{"formula": "ScInGa2O6", "sg": "R3", "xc": "PW91", "CBM effective mass [mₑ]": 0.30}
{"formula": "Na3Cr4Co5O16", "sg": "P1", "xc": "DFT-r2SCAN", "net spin moment [μB per atom]": 0.5}
{"formula": "Cs4RhPtF12", "sg": "P-3m1", "xc": "SevenNet-l3i5 (machine-learned potential)", "elastic constant C44 [GPa]": 5.34}
{"formula": "K2AgRuF6", "sg": "Fm-3m", "xc": "DFT-PBEsol", "theoretical energy gap [eV]": 0.0}
{"formula": "Rb2Cu2Ti2PN3", "sg": "Fmm2", "xc": "DFT-PBEsol", "E_form [eV atom⁻¹]": -0.6}
{"formula": "PdAgCuBi", "sg": "P3m1, #156", "xc": "DFT (LDA)", "electronic density of states near the Fermi level (within about 0.2 eV) [states/eV per atom]": 0.396}
{"formula": "SiO2", "sg": "I4/mmm, #139", "case": "-3% uniaxial strain along [100]", "xc": "DFT-r2SCAN", "mean atomic volume [A^3/atom]": 17, "lab value": "unstrained SiO2 (P3221): volume 12.55 Å³/atom (diffraction)"}
{"formula": "Se", "sg": "P3121, #152", "xc": "PBEsol+D3", "harmonic mean of the directional hole effective masses [mₑ]": 0.217, "lab value": "hole mass 1.4 m_e (trigonal, density-of-states)"}
{"formula": "MoN", "sg": "I4/mmm, #139", "xc": "DFT (LDA)", "mean atomic volume [A^3/atom]": 11, "lab value": "MoN (P63mc): volume 10.01 Å³/atom (diffraction)"}
{"formula": "Ta2NbCrN4", "sg": "P3m1, #156", "case": "-0.75% biaxial strain in the (11-20) plane", "xc": "DFT-PBE", "electronic density of states near the Fermi level (within about 0.2 eV) [states/eV per atom]": 0.336, "spin polarization around the Fermi energy [%]": -5.56, "maximum atom-resolved spin moment [μ_B]": 1.505, "E(ε) − E(0) [meV atom⁻¹]": 1.623, "average in-plane stress (σ_xx + σ_yy)/2 (tensile > 0) [GPa]": -2.678}
{"formula": "Na2ZnO2", "sg": "P21/c, #14", "xc": "HSE06@PBE", "theoretical smallest valence-to-conduction band gap at the same k-point [eV]": 3.051}
{"formula": "CaHgF3", "sg": "R3c, #161", "xc": "DFT-PBEsol", "E_form [eV atom⁻¹]": -2.6}